Calculated properties

1. In<sub>4</sub>NPAs<sub>2</sub> in R3m, #160: r²SCAN (remark: doubtful: it includes the strain energy of another functional's geometry) enthalpy of formation -0.1 eV/atom
2. SiGeO<sub>4</sub> in P6<sub>3</sub>mc, #186: PBEsol0 calculated E<sub>gap</sub> 7.0 eV
3. Zn<sub>2</sub>CaGe<sub>2</sub>(100) surface in P4/nmm, #129, 6.3 Å slab: GGA-PBEsol work function φ 4.2 eV
4. WGeSi(110) surface in I4mm, #107, 9.2 Å slab: GGA-PBEsol γ<sub>surf</sub> 2.2 J m-2
5. InTl in R-3m, #166: PET-OMat-S (machine-learned potential) enthalpy of formation 0.0 eV/atom
6. TiHfSi<sub>4</sub> in Amm2, #38: GGA-PBEsol a-axis length 3.603 Å, b 3.591 Å, unit-cell parameter c 13.91 Å, density 6.251 g/cm3, mean nearest-neighbor separation 2.525 Å, shortest interatomic contact 2.406 Å
7. LaScO3 in R-3c: PW91 directionally averaged hole effective mass (harmonic mean) 0.830 m_0
8. Co3Ni3Cd2N2 in Pmmm, O substituting for N (next to 4 Co and 2 Ni), 25% O: GGA-PBEsol density of states within about 0.4 eV of the Fermi energy 0.845 states/eV per atom, spin polarization P close to the Fermi level -46.41 %, total magnetization of the cell 7.038 μB, largest local magnetic moment (spin contribution) 1.032 μB
9. zinc-blende GaP in F-43m, (110) surface, 7.7 Å film: RPBE electron affinity 3.9 eV; vs lab value: electron affinity 3.45 eV (single crystal, (110) face, cleaved surface, approximate preliminary value, photoemission)
10. C49 TiSi2 in Cmcm, (001) surface, 5.4 Å film: GGA-PBE mean nearest-neighbor separation 2.490 Å, slab thickness between the outermost nuclei 3.784 Å, shortest interatomic contact 2.375 Å
11. GaZn<sub>2</sub>Ni<sub>3</sub>(110) surface in P4/mmm, #123, 7.9 Å slab: GGA-PBE (remark: doubtful) density of states within about 0.2 eV of the Fermi energy 0.637 states/eV per atom
12. Ge<sub>2</sub>SSe in Pmc2<sub>1</sub>, #26, ultrathin sheet, 3-layer-thick film: rev-vdW-DF2 (remark: doubtful) ionization energy 4.6 eV; vs lab value: Ge2SSe (alloy, Pnma): ionisation energy 5.6 eV (XPS)